DFT results

Within MACE-MPA-0 (machine-learned potential), Sc5Bi4Se (No. 139) is found to have a shear modulus (VRH average) of 35.26 GPa, a VRH Young's modulus of 88.50 GPa, a c11 of 101.6 GPa, a c12 of 53.07 GPa, a c13 of 25.83 GPa and a c33 of 129.0 GPa.

Cd4ZnSTe4 (Imm2) was studied in PET-MAD-S 1.6 (machine-learned potential), where its shear modulus (VRH average) equals 15.68 GPa, its VRH Young's modulus equals 41.95 GPa, its ν_VRH equals 0.337, its longitudinal wave speed cL in a polycrystal equals 3.396 km s⁻¹, its polycrystalline transverse sound velocity equals 1.683 km s⁻¹ and its θD from the mean sound velocity equals 177.7 K.

Y4In3GaAl8 (No. 139) was studied in MACE-MPA-0 (machine-learned potential), where its shear modulus (VRH average) equals 44.26 GPa, its VRH Young's modulus equals 108.0 GPa, its ω_max(Γ) of the simulation cell equals 251.3 cm^-1, its E_mix (ref. YGaAl2 and YInAl2, both P4/mmm) equals 2.823 meV atom⁻¹, its ν_VRH equals 0.220 and its longitudinal wave speed cL in a polycrystal equals 5.010 km s⁻¹.

Within MACE-MPA-0+D3(BJ) (machine-learned potential), Y4ScAlO9 (P21/c) is found to have a shear modulus (VRH average) of 52.03 GPa, a VRH Young's modulus of 135.4 GPa, an ω_max(Γ) of the simulation cell of 807.4 cm^-1, an E_mix (ref. Y4Al2O9 and Y4Sc2O9, both P21/c) of 17.79 meV atom⁻¹, a ν_VRH of 0.302 and a longitudinal wave speed cL in a polycrystal of 6.423 km s⁻¹.

Within SevenNet-0+D3(BJ) (machine-learned potential), ZnBi2F12 (No. 2) is found to have a shear modulus (VRH average) of 13.87 GPa, a VRH Young's modulus of 33.48 GPa and a ν_VRH of 0.207.

Within MACE-MPA-0 (machine-learned potential), K5AuO2Te (No. 123) is found to have a shear modulus (VRH average) of 11.88 GPa, a VRH Young's modulus of 30.48 GPa, a c11 of 42.82 GPa, a c12 of 8.54 GPa, a c13 of 14.28 GPa and a c33 of 53.66 GPa.

Within MACE-MPA-0 (machine-learned potential), Fe2Pd8Au (No. 12) is found to have a shear modulus (VRH average) of 54.07 GPa, a VRH Young's modulus of 145.4 GPa, a ν_VRH of 0.344, a longitudinal wave speed cL in a polycrystal of 4.445 km s⁻¹, a polycrystalline transverse sound velocity of 2.167 km s⁻¹ and a θD from the mean sound velocity of 292.5 K.

RhCo2Ni (No. 139) was studied in SevenNet-l3i5 (machine-learned potential), where its shear modulus (VRH average) equals 93.38 GPa, its VRH Young's modulus equals 248.3 GPa, its c11 equals 314.8 GPa, its c12 equals 241.5 GPa, its c13 equals 190.5 GPa and its c33 equals 314.4 GPa.

LaY5N6 (No. 12) was studied in PET-MAD-S 1.6 (machine-learned potential), where its shear modulus (VRH average) equals 107.5 GPa, its VRH Young's modulus equals 258.0 GPa, its ν_VRH equals 0.200, its longitudinal wave speed cL in a polycrystal equals 6.896 km s⁻¹, its polycrystalline transverse sound velocity equals 4.224 km s⁻¹ and its θD from the mean sound velocity equals 558.8 K.

Within vdW-DF-C09, W2S5O (No. 139) is found to have a shear modulus (VRH average) of 43.56 GPa, a VRH Young's modulus of 116.5 GPa, an ω_max(Γ) of the simulation cell of 655.8 cm^-1, a ν_VRH of 0.337, a longitudinal wave speed cL in a polycrystal of 5.990 km s⁻¹ and a polycrystalline transverse sound velocity of 2.969 km s⁻¹.

SbSeBr (No. 156) was studied in MACE-MPA-0+D3(BJ) (machine-learned potential), where its shear modulus (VRH average) equals 9.87 GPa, its VRH Young's modulus equals 25.24 GPa, its c11 equals 47.17 GPa, its c12 equals 22.48 GPa, its c13 equals 8.24 GPa and its c33 equals 20.39 GPa.

Y3Ga2SnGe (No. 8) was studied in PET-OMat-S (machine-learned potential), where its shear modulus (VRH average) equals 40.39 GPa, its VRH Young's modulus equals 101.1 GPa, its ω_max(Γ) of the simulation cell equals 246.8 cm^-1, its E_mix (ref. Y3Ga2Ge2 and Y3Ga2Sn2, both C2/m) equals 6.479 meV atom⁻¹, its ν_VRH equals 0.251 and its longitudinal wave speed cL in a polycrystal equals 4.500 km s⁻¹.

Within PBEsol, HfO2 (P42/nmc) is found to have a shear modulus (VRH average) of 77.75 GPa, a VRH Young's modulus of 207.3 GPa, a c11 of 401.6 GPa, a c12 of 244.9 GPa, a c13 of 70.56 GPa and a c33 of 339.1 GPa. As measured, HfO2 (P21/c) has a shear modulus of 109.2 GPa (powder, sonic resonance at room temperature). As measured, HfO2 (phase not stated) has a Young's modulus of 220 GPa.

Sc4Zr5 (No. 139) was studied in PET-OMAD-S (machine-learned potential), where its shear modulus (VRH average) equals 26.15 GPa, its VRH Young's modulus equals 69.20 GPa, its c11 equals 106.3 GPa, its c12 equals 34.83 GPa, its c13 equals 56.28 GPa and its c33 equals 79.47 GPa.

Within GFN1-xTB (tight binding), HfZrTi6N8 (Fmmm) is found to have a shear modulus (VRH average) of 115.9 GPa, a VRH Young's modulus of 297.1 GPa, an ω_max(Γ) of the simulation cell of 542.8 cm^-1, an E_mix (ref. HfTi3N4 and ZrTi3N4, both Pmmm) of 4.451 meV atom⁻¹, a ν_VRH of 0.281 and a longitudinal wave speed cL in a polycrystal of 7.176 km s⁻¹.

Zn2Hg2SeTe2S (P1) was studied in Stillinger-Weber (force field), where its shear modulus (VRH average) equals 22.53 GPa, its VRH Young's modulus equals 60.21 GPa, its ω_max(Γ) of the simulation cell equals 400.3 cm^-1, its E_mix (ref. Zn4SeTe2S and Hg4SeTe2S, both Cm) equals 5.544 meV atom⁻¹, its ν_VRH equals 0.336 and its longitudinal wave speed cL in a polycrystal equals 3.654 km s⁻¹.

Ni2CuAl2 (R3m) was studied in PET-OMat-S (machine-learned potential), where its shear modulus (VRH average) equals 53.99 GPa, its VRH Young's modulus equals 142.8 GPa, its c11 equals 199.5 GPa, its c12 equals 97.21 GPa, its c13 equals 82.09 GPa and its c33 equals 292.5 GPa.

Within LC-ωPBE, GaAl3SbPAs2 (No. 38) is found to have a shear modulus (VRH average) of 49.41 GPa, a VRH Young's modulus of 124.5 GPa, an ω_max(Γ) of the simulation cell of 426.2 cm^-1, an E_mix (ref. GaAl3P2As2 and GaAl3Sb2As2, both Amm2) of 11.63 meV atom⁻¹, a ν_VRH of 0.260 and a hardness (Vickers, empirical estimate) of 7.461 GPa.

ordered Cr3Sn0.75Si0.25 (No. 202) was studied in MACE-MPA-0 (machine-learned potential), where its shear modulus (VRH average) equals 65.37 GPa, its VRH Young's modulus equals 173.8 GPa, its ω_max(Γ) of the simulation cell equals 361.7 cm^-1, its E_mix (ref. Cr3Si and Cr3Sn, both Pm-3n) equals -11.05 meV atom⁻¹, its ν_VRH equals 0.330 and its longitudinal wave speed cL in a polycrystal equals 5.685 km s⁻¹.

Within LDA, SrAl2S4 (No. 97) is found to have a shear modulus (VRH average) of 30.08 GPa, a VRH Young's modulus of 74.91 GPa, a c11 of 79.10 GPa, a c12 of 27.04 GPa, a c13 of 25.40 GPa and a c33 of 138.8 GPa.

CuAsTe3 (No. 36) was studied in MACE-MPA-0 (machine-learned potential) (remark: doubtful: the cell is unstable against strain in DFT), where its shear modulus (VRH average) equals 11.18 GPa, its VRH Young's modulus equals 30.96 GPa, its ν_VRH equals 0.384, its longitudinal wave speed cL in a polycrystal equals 3.151 km s⁻¹, its polycrystalline transverse sound velocity equals 1.366 km s⁻¹ and its θD from the mean sound velocity equals 149.7 K.

PdGa3 (Cmcm) was studied in PET-MAD-S 1.6 (machine-learned potential), where its shear modulus (VRH average) equals 21.05 GPa, its VRH Young's modulus equals 57.85 GPa, its ν_VRH equals 0.374, its longitudinal wave speed cL in a polycrystal equals 3.624 km s⁻¹, its polycrystalline transverse sound velocity equals 1.626 km s⁻¹ and its θD from the mean sound velocity equals 214.7 K.

Within EAM (force field), Fe3CoNi (No. 99) is found to have a shear modulus (VRH average) of 42.15 GPa, a VRH Young's modulus of 114.4 GPa, a c11 of 239.3 GPa, a c12 of 36.84 GPa, a c13 of 124.2 GPa and a c33 of 152.5 GPa.

ordered HgS0.75Te0.25 (No. 31) was studied in PET-OMat-S (machine-learned potential), where its shear modulus (VRH average) equals 13.63 GPa, its VRH Young's modulus equals 37.08 GPa, its ω_max(Γ) of the simulation cell equals 247.9 cm^-1, its ν_VRH equals 0.360, its longitudinal wave speed cL in a polycrystal equals 2.929 km s⁻¹ and its polycrystalline transverse sound velocity equals 1.369 km s⁻¹.

Cs2H4AsPO8 (No. 5) was studied in SevenNet-l3i5 (machine-learned potential), where its shear modulus (VRH average) equals 9.45 GPa, its VRH Young's modulus equals 24.63 GPa, its ω_max(Γ) of the simulation cell equals 2434 cm^-1, its E_mix (ref. CsH2PO4 and CsH2AsO4, both Fdd2) equals 1.111 meV atom⁻¹, its ν_VRH equals 0.303 and its longitudinal wave speed cL in a polycrystal equals 3.212 km s⁻¹.

Within PET-OMat-S (machine-learned potential), W2IrPt (No. 123) is found to have a shear modulus (VRH average) of 161.1 GPa, a VRH Young's modulus of 409.6 GPa, a c11 of 603.8 GPa, a c12 of 99.96 GPa, a c13 of 192.4 GPa and a c33 of 510.0 GPa.

Within MACE-MPA-0 (machine-learned potential), TlAuI6 (No. 12) is found to have a shear modulus (VRH average) of 3.21 GPa, a VRH Young's modulus of 8.42 GPa, a ν_VRH of 0.310, a longitudinal wave speed cL in a polycrystal of 1.502 km s⁻¹, a polycrystalline transverse sound velocity of 0.789 km s⁻¹ and a θD from the mean sound velocity of 72.92 K.

VNi2Ga (P4/mmm) was studied in PET-OMat-S (machine-learned potential), where its shear modulus (VRH average) equals 73.74 GPa, its VRH Young's modulus equals 193.8 GPa, its c11 equals 250.1 GPa, its c12 equals 117.2 GPa, its c13 equals 147.2 GPa and its c33 equals 240.9 GPa.

Within MACE-MPA-0 (machine-learned potential), Sc2ZrS (No. 12) is found to have a shear modulus (VRH average) of 29.48 GPa, a VRH Young's modulus of 79.64 GPa, a ν_VRH of 0.351, a longitudinal wave speed cL in a polycrystal of 5.616 km s⁻¹, a polycrystalline transverse sound velocity of 2.692 km s⁻¹ and a θD from the mean sound velocity of 322.8 K.

Within MACE-MPA-0 (machine-learned potential), AgSO4 (I-4) (remark: doubtful: it relaxed to a cell whose proportions differ from the given one's by over 8%) is found to have a shear modulus (VRH average) of 11.60 GPa, a VRH Young's modulus of 28.05 GPa, a c11 of 51.65 GPa, a c12 of -4.44 GPa, a c13 of 12.42 GPa and a c33 of 14.94 GPa.

AlB2N2P (No. 119) was studied in optB88-vdW, where its shear modulus (VRH average) equals 164.3 GPa, its VRH Young's modulus equals 390.1 GPa, its c11 equals 460.5 GPa and its c12 equals 27.23 GPa.

SnPbHgO2Cl2 (No. 8) was studied in MACE-MPA-0 (machine-learned potential), where its shear modulus (VRH average) equals 10.31 GPa, its VRH Young's modulus equals 26.98 GPa, its ω_max(Γ) of the simulation cell equals 498.1 cm^-1, its ν_VRH equals 0.308, its longitudinal wave speed cL in a polycrystal equals 2.382 km s⁻¹ and its polycrystalline transverse sound velocity equals 1.254 km s⁻¹.